Calculated properties

With GFN1-xTB (tight binding), we obtain for AlB$_7$N$_6$P$_2$ (space group Pm) a volume of 12 Å³/atom.
Experiment gives unstrained Ba2SnO4 (I4/mmm) a volume of 16.17 Å³/atom (diffraction). Calculations on Ruddlesden-Popper Ba2SnO4 (space group I4/mmm) (-1.5% biaxial strain in the (110) plane) with rigid-ion Morse (force field) yield a volume of 16 Å³/atom.
Experiment gives ZrN (Fm-3m) at ambient pressure a volume of 11.99 Å³/atom (diffraction). Calculations on rock-salt ZrN (space group Fm-3m) (pressurized to 8 GPa) with TPSS yield a volume of 12 Å³/atom.
Experiment gives Nb (Im-3m) a volume of 17.98 Å³/atom (diffraction). Calculations on face-centered cubic Nb with DFT-PBEsol yield a volume of 18 Å³/atom.
Experiment gives ZrCo2 (Fd-3m) a volume of 13.89 Å³/atom (diffraction). With DFT-PBE, we obtain for cubic Laves phase ZrCo$_2$ (nonmagnetic calculation) a volume of 14 Å³/atom.
In experiments on unstrained Ti (P63/mmc), the volume is 17.66 Å³/atom (diffraction). Calculations on Ti (space group Fm-3m) (uniaxial [110] strain of +0.8%) with spline MEAM (force field) yield a volume of 18 Å³/atom.
Experimentally, Pb3P2O8 (C2/c) has a volume of 13.90 Å³/atom (298 K, diffraction). Calculations on β-Pb3P2O8 (space group R-3m) with MACE-MPA-0 (machine-learned potential) yield a volume of 14 Å³/atom.
Calculations on MnFe3 (space group P4/mmm) with MEAM (force field) yield a volume of 12 Å³/atom.
With DFT (LDA), we obtain for ScGe$_2$SbTe$_5$ (space group P3m1) (biaxially strained by -1% in the (0001) plane) a volume of 27 Å³/atom.
Calculations on CaCuAlSb$_2$ (space group P3m1) with vdW-DF-C09 yield a volume of 26 Å³/atom.
Calculations on ordered Ge$_{1.5}$Sn$_{1.5}$N$_4$ (space group Pm) (uniaxial [001] strain of -1%) with DFT-PBE yield a volume of 15 Å³/atom.
With DFT-PBE, we obtain for ordered InP$_{0.5}$Sb$_{0.5}$ (space group R3m) (pressurized to 4 GPa) a volume of 29 Å³/atom.